Simulation summary

| Formula | Symmetry | Case | Theory | Remark | Result | expt. |
|---|---|---|---|---|---|---|
| Zr3AlC | Pm-3m | - | LAK | - | DOS within ~0.2 eV of E_F 0.404 states/eV per atom | - |
| La3PdGa5 | P-62m | - | PET-OMat-S (machine-learned potential) | - | formation energy from the elements -0.7 eV atom⁻¹ | - |
| ordered W0.5Mo0.5S1.5Se0.5 | - | isolated sheet, uniaxially strained in-plane by +1%, normal to a shortest lattice vector | HSE | - | m_e* 0.35 m0 | - |
| ZrSnPtSe6 | P3m1 | ε_biax = +2% in the (0001) plane | DFT-LDA | - | DOS within ~0.2 eV of E_F 0.189 states/eV per atom; strain energy 7.852 meV atom⁻¹; average in-plane stress (tensile positive) 2.774 GPa | - |
| Ni3O8 | R-3 | - | r²SCAN | - | DOS within ~0.4 eV of E_F 0.282 states/eV per atom; spin polarization P close to the Fermi level 90.42 %; maximum site-projected spin moment 1.274 μ_B | - |
| CaInAlSe4 | I-4 | +2% (100) biaxial strain, out-of-plane dimension fixed | GGA-PBEsol | doubtful | reciprocal of the direction-averaged inverse hole effective mass 1.189 m0 | - |
| V4ZrS10 | P-3m1 | ε_biax = -1% in the (0001) plane | rev-vdW-DF2 | - | DOS within ~0.4 eV of E_F 0.585 states/eV per atom; spin polarization P close to the Fermi level 9.57 %; maximum site-projected spin moment 0.555 μ_B; strain energy 1.483 meV atom⁻¹; average in-plane stress (tensile positive) -1.315 GPa | - |
| Mn2Ga3 | P-3m1 | - | v2-sregTM | - | DOS within ~0.2 eV of E_F 0.741 states/eV per atom; spin polarization P close to the Fermi level 18.11 %; maximum site-projected spin moment 1.939 μ_B | - |
| C4H7I2NTe2 | Cc | - | GGA-PBEsol | doubtful | m_e* 1.89 m0 | - |
| SrPt2GaAl | I-4m2 | - | GGA-PBEsol | - | calculated VBM–CBM gap 0.0 eV | - |
| Ca2Nb2O7 (calcium pyroniobate) | C2/m | ε_biax = +2% in the (001) plane | r²SCAN | - | cell volume per atom 16 Å³/atom | unstrained Ca2Nb2O7 (Pna21): volume 12.73 Å³/atom (293 K, diffraction) |
| Pb2MoO4 | I4/mmm | - | r²SCAN | - | density ρ 9.440 g/cm^3; average nearest-neighbor distance 2.138 Å; unit cell dimension a 3.897 Å; c-axis lattice parameter 13.30 Å; ⟨d_NN⟩ (Pb site, 9-fold coordination) 2.764 Å | - |
| rock-salt lead telluride | Fm-3m | - | HSE | - | calculated VBM–CBM gap 1.2 eV | band gap 0.29 eV (NaCl type, at L) |
| Mo2ZnO4 | Fd-3m | +0.75% uniaxial strain along [110] | PET-MAD-S 1.6 (machine-learned potential) | - | cell volume per atom 11 Å³/atom | - |
| C22H12S4 | P-1 | at 2 GPa | HSE06+D3 | - | unit cell dimension a 5.745 Å; b 7.482 Å; c-axis lattice parameter 17.83 Å; density ρ 1.776 g/cm^3; average nearest-neighbor distance 1.228 Å; shortest bond length from S to its first coordination sphere 1.725 Å | C22H12S4 (P-1): a = 5.929, b = 7.85, c = 18.07 Å (single crystal, 93.2 K, single-crystal X-ray diffraction, on the paper's own axes) |
| Nb4Mo2C3 | P3m1 | - | r²SCAN | - | calculated VBM–CBM gap 0.0 eV | - |
| Sr2MnO3 | C2/c | +2% (001) biaxial strain, out-of-plane dimension fixed | GGA-PBEsol | not the ground state | net magnetic moment μ 0.8 Bohr magnetons per atom | - |
| Rh2O3(II)-type ferric oxide | - | ε_biax = -2.25% in the (100) plane | HSE | - | net magnetic moment μ 2.0 Bohr magnetons per atom | unstrained Fe2O3 (γ): saturation moment per atom 0.48 μB (0 K) |
| CoNi | R-3m | at 9 GPa | r²SCAN | - | unit cell dimension a 2.422 Å; c-axis lattice parameter 12.05 Å; density ρ 9.576 g/cm^3; average nearest-neighbor distance 2.422 Å; ⟨d_NN⟩ (Ni site, 12-fold coordination) 2.434 Å | - |
| SbAsTe3 | P21/m | - | PET-OMat-S (machine-learned potential) | - | cell volume per atom 33 Å³/atom | - |
| WFeIr2 | P4/mmm | - | HSE | - | calculated VBM–CBM gap 0.0 eV | - |
| Ga6Te2Se3S | P3m1 | - | rev-vdW-DF2 | - | formation energy from the elements -0.5 eV atom⁻¹ | - |
| Ba2ZnSeO6 | Fm-3m | +2.4% strain applied along the [001] axis | r²SCAN | - | density ρ 6.693 g/cm^3; average nearest-neighbor distance 2.059 Å; longest O bond length in the first coordination shell 1.846 Å; average transverse strain -0.873 % | - |
| Mg6TiO8 | Fm-3m | - | HSE06+BSE | - | lowest direct exciton binding energy 2.131 eV; E_opt (first bright exciton) 3.560 eV; n_BSE(589 nm) 1.849 | - |